{"compound": "BaTiAs2O8", "space_group": "P-3", "system": "N substituting for O (4-fold site), 1 in 24", "method": "LC-ωPBE", "remark": "doubtful", "calculated widest band gap in the vicinity of the Fermi level [eV]": 7.950, "calculated HOMO-LUMO gap [eV]": 7.950}
{"compound": "MgO2", "space_group": "Pa-3", "method": "HSEsol", "calculated widest band gap in the vicinity of the Fermi level [eV]": 6.603, "calculated HOMO-LUMO gap [eV]": 6.603, "lab value": "MgO2 (Pa-3): optical gap = 4.41 eV (nanostructure, UV-Vis absorption)"}
{"compound": "Fr2CdTe2", "space_group": "Ibam, No. 72", "method": "HSE06 hybrid DFT", "calculated widest band gap in the vicinity of the Fermi level [eV]": 2.366, "calculated HOMO-LUMO gap [eV]": 2.366}
{"compound": "ordered In0.875Ga0.125Se", "system": "isolated sheet", "method": "sX-LDA", "calculated widest band gap in the vicinity of the Fermi level [eV]": 1.959, "calculated HOMO-LUMO gap [eV]": 1.959}
{"compound": "AgCo2GaF8", "space_group": "Cmmm, No. 65", "method": "revPBE0", "remark": "not the ground state", "calculated widest band gap in the vicinity of the Fermi level [eV]": 4.323, "calculated HOMO-LUMO gap [eV]": 4.323, "largest single-site spin moment (m_max) [Bohr magnetons]": 2.732}
{"compound": "SnSe2", "system": "Bi substituting for Se in a sheet, 1 in 24", "method": "rev-vdW-DF2", "calculated widest band gap in the vicinity of the Fermi level [eV]": 0.368, "calculated HOMO-LUMO gap [eV]": 0.000}
{"compound": "Mg3Cd3Zn2O8", "space_group": "Amm2", "method": "HSE06 hybrid DFT", "calculated widest band gap in the vicinity of the Fermi level [eV]": 2.016, "calculated HOMO-LUMO gap [eV]": 2.016}
{"compound": "ordered Mg0.875Zn0.125O", "space_group": "Pmmm, No. 47", "system": "neutral vacant O site (site 3 of 4), 32-atom host supercell", "method": "DD-r²SCANH", "calculated widest band gap in the vicinity of the Fermi level [eV]": 5.066, "calculated HOMO-LUMO gap [eV]": 5.066}
{"compound": "wurtzite ZnO", "system": "Rh-for-Zn substitution, 1 out of 18", "method": "r2SCAN meta-GGA", "calculated widest band gap in the vicinity of the Fermi level [eV]": 0.393, "calculated HOMO-LUMO gap [eV]": 0.393, "lab value": "undoped ZnO (wurtzite, P63mc): band gap = 3.37 eV (bulk)"}
{"compound": "wolframite InNbO4", "method": "HSE12s", "calculated widest band gap in the vicinity of the Fermi level [eV]": 5.152, "calculated HOMO-LUMO gap [eV]": 5.152}
{"compound": "Cs2LuAgCl6", "space_group": "Fm-3m, No. 225", "method": "optB88-vdW", "calculated widest band gap in the vicinity of the Fermi level [eV]": 3.529, "calculated HOMO-LUMO gap [eV]": 3.529}
{"compound": "YSc7N8", "space_group": "Fm-3m, No. 225", "method": "HSE06 hybrid DFT", "calculated widest band gap in the vicinity of the Fermi level [eV]": 0.908, "calculated HOMO-LUMO gap [eV]": 0.908}
{"compound": "RbKAlF5", "space_group": "Pmmm, No. 47", "system": "Sr-for-K substitution, 1 out of 4", "method": "HSE06 hybrid DFT", "calculated widest band gap in the vicinity of the Fermi level [eV]": 8.123, "calculated HOMO-LUMO gap [eV]": 0.000}
{"compound": "Ga3Al5P7As", "space_group": "R3m, No. 160", "method": "DFT-LDA", "calculated widest band gap in the vicinity of the Fermi level [eV]": 1.339, "calculated HOMO-LUMO gap [eV]": 1.339}
{"compound": "FeSO4F", "space_group": "C2/c", "system": "N substituting for O (site 1 of 2), 1 in 16", "method": "HSE06 hybrid DFT", "remark": "not the ground state", "calculated widest band gap in the vicinity of the Fermi level [eV]": 2.452, "calculated HOMO-LUMO gap [eV]": 2.452, "net spin magnetization integrated over the cell [Bohr magnetons]": 19, "largest single-site spin moment (m_max) [Bohr magnetons]": 4.332}
{"compound": "α-BaZrP2O8", "space_group": "C2/m, No. 12", "system": "neutral vacant O site (site 1 of 3), 36-atom host supercell", "method": "DD-r²SCANH", "calculated widest band gap in the vicinity of the Fermi level [eV]": 6.461, "calculated HOMO-LUMO gap [eV]": 6.461}
{"compound": "Cu2ZnSiS4", "space_group": "Pmn21", "system": "O substituting for S (site 2 of 3), 1 in 16", "method": "HSE06 hybrid DFT", "calculated widest band gap in the vicinity of the Fermi level [eV]": 2.618, "calculated HOMO-LUMO gap [eV]": 2.618, "lab value": "undoped Cu2ZnSiS4 (orthorhombic, wurtzite-derived, Pmn21): band gap = 2.94 eV"}
{"compound": "ferroelectric LiNbO3", "system": "Ga-for-Li substitution, 1 out of 8", "method": "PBE0-1/3", "remark": "doubtful: the moment doesn't fit the electron count, so bands are partly filled on this k-mesh", "calculated widest band gap in the vicinity of the Fermi level [eV]": 4.852, "calculated HOMO-LUMO gap [eV]": 0.000, "net spin magnetization integrated over the cell [Bohr magnetons]": 0.750, "largest single-site spin moment (m_max) [Bohr magnetons]": 0.201, "lab value": "undoped LiNbO3 (R3c): band gap = 4.0 eV (approximate value)"}
{"compound": "SnGeSi2O8", "space_group": "P-4, No. 81", "system": "neutral vacant Sn site, 48-atom host supercell", "method": "DFT (PBEsol)", "calculated widest band gap in the vicinity of the Fermi level [eV]": 2.170, "calculated HOMO-LUMO gap [eV]": 2.170}
{"compound": "Ga7P3As3Sb", "space_group": "Cm, No. 8", "system": "neutral antisite P on the As sublattice (site 2 of 3), 42-atom host supercell", "method": "HSE06 hybrid DFT", "calculated widest band gap in the vicinity of the Fermi level [eV]": 0.573, "calculated HOMO-LUMO gap [eV]": 0.573}
{"compound": "zinc blende CdS", "system": "Pt-for-Cd substitution, 1 out of 16", "method": "revPBE0", "calculated widest band gap in the vicinity of the Fermi level [eV]": 1.061, "calculated HOMO-LUMO gap [eV]": 0.000, "net spin magnetization integrated over the cell [Bohr magnetons]": 2, "largest single-site spin moment (m_max) [Bohr magnetons]": 1.014, "lab value": "undoped CdS (sphalerite, F-43m): band gap = 2.42 eV (298 K)"}
{"compound": "Zn3V2O8", "space_group": "Cmce, No. 64", "system": "Ca-for-vanadium substitution, 1 out of 4", "method": "DD-PBE0", "remark": "doubtful: the moment doesn't fit the electron count, so bands are partly filled on this k-mesh", "calculated widest band gap in the vicinity of the Fermi level [eV]": 1.834, "calculated HOMO-LUMO gap [eV]": 0.000, "net spin magnetization integrated over the cell [Bohr magnetons]": 2, "largest single-site spin moment (m_max) [Bohr magnetons]": 0.745, "lab value": "undoped Zn3V2O8 (Cmce): band gap = 2.96 eV (powder, UV-vis absorption edge with integrating sphere)"}
{"compound": "K2CoSnO4", "space_group": "I-4", "system": "neutral K vacancy (site 2 of 2), 32-atom cell", "method": "DFT (PBEsol)", "calculated widest band gap in the vicinity of the Fermi level [eV]": 0.241, "calculated HOMO-LUMO gap [eV]": 0.000}
{"compound": "Cd2OS", "space_group": "I-42d, No. 122", "method": "PBE0", "calculated widest band gap in the vicinity of the Fermi level [eV]": 1.942, "calculated HOMO-LUMO gap [eV]": 1.942}